Calculated properties

When Sr2NiWO6 (I4/m) (+2% uniaxial strain along [001]) is calculated with mBJ (remark: doubtful), the direction-averaged hole mass m_h (harmonic mean) is 0.818 mₑ.
We ran rVV10 on C18H10Cl2O2S2 (P-1) (at 0.5 GPa) and found that its atomic volume is 11 Å³/atom. In experiments on C18H10Cl2O2S2 (P-1) at ambient pressure, the volume is 11.20 Å³/atom (130 K, diffraction).
When rhombohedral Ba4BiO6 (R-3c, No. 167) (-2.4% isotropic strain within the (10-10) plane) is calculated with MACE-MPA-0 (machine-learned potential), the atomic volume is 19 Å³/atom.
We ran HSE06 on Pt3Ge (I4/mcm) (at 9 GPa) (remark: doubtful: the average over energy may be far from the value at the Fermi level itself, and can even change the other way) and found that its near-Fermi-level density of states (DOS, window half-width ≈ 0.4 eV) is 0.207 states/eV per atom.